Computed values

Task: estimate the DFT-PBE result for ilmenite-type MgGeO3.
Answer: calculated band gap 4.36 eV
In the lab, MgGeO3 (Pbca) shows an optical gap of 5.68 eV (polycrystal, 295 K, diffuse reflectance).

Q: What does DFT-PBEsol give for wurtzite CdO?
A: The volume is 16.3 Å³/atom.
In the lab, CdO (Fm-3m) shows a volume of 12.95 Å³/atom (diffraction).

Q: What does DFT (LDA) give for Ga2 Se1 Te1 (#160) (-2% biaxial strain parallel to (0001))?
A: The lowest optical phonon at the zone centre (negative if imaginary) is 50.70 cm⁻¹.

Q: What does DFT-PBE give for HfSiO4 (F-43m)?
A: The density is 3.185 g/cm³, the mean distance to the nearest neighbour is 1.685 Å, the lattice constant a is 8.264 Å and the mean distance from the Hf site to its 4 nearest neighbours is 1.945 Å.
Experimentally, HfSiO4 (tetragonal, I41/amd) has a density of 7 g/cm³ (298 K).

Q: What does DFT (LDA) give for 15R-ZnS?
A: The energy of formation is -0.97 eV/atom.
In experiments on ZnS (sphalerite, F-43m), the formation enthalpy is -202.92 kJ/mol (298.15 K).

Q: What does DFT-PBEsol give for Hf1 O5 W1 (#6)?
A: The shortest distance from W to its first shell of neighbours is 1.791 Å and the longest distance from W to its first shell of neighbours is 2.082 Å.

Q: What does PBE+U give for O3-Na3SbNi2O6?
A: The energy of formation is -1.80 eV/atom.

Task: estimate the PBE+D3(BJ) result for WMoS4 (Pm) (+0.75% biaxial strain in the (001) plane) (remark: without LO-TO splitting).
Answer: top optical phonon 448 cm-1

Task: estimate the DFT-r2SCAN result for Ge1 O8 Zr3 (#38).
Answer: energy of formation -3.17 eV/atom

Q: What does rev-vdW-DF2 give for Mo1 Re1 Se8 W2 (#6)?
A: The density of states within about 0.4 eV of the Fermi level is 0.302 states/eV per atom.

Task: estimate the DFT-PBEsol result for Mo1 O5 W1 (#12) (ordered C2/m structure with 86% unlike-atom pairs).
Answer: density 6.492 g/cm³, mean distance to the nearest neighbour 1.890 Å, lattice constant a 7.719 Å, lattice constant b 7.566 Å, lattice constant c 6.604 Å and β of the conventional cell 107.4 °

Q: What does DFT-PBEsol give for LiScTe2 (R-3m) (remark: without LO-TO splitting)?
A: The top optical phonon is 264 cm-1.

Q: What does rev-vdW-DF2 give for Mo3 S8 Sn1 (#187) (+0.5% biaxial strain parallel to (0001))?
A: The volume is 19.0 Å³/atom.

Task: estimate the DFT-PBEsol result for Gd1 Te2 Y1 (#187) (+2.4% biaxial strain parallel to (11-20)).
Answer: net moment 2.11 μB/atom

Task: estimate the DFT-PBEsol result for Al1 W7 (#65).
Answer: elastic Debye temperature 368.0 K

Task: estimate the DFT (LDA) result for Al7P4As3 (R3m) (R3m order with 43% unlike pairs) (remark: doubtful: it includes the strain energy of another functional's geometry).
Answer: energy of formation -0.55 eV/atom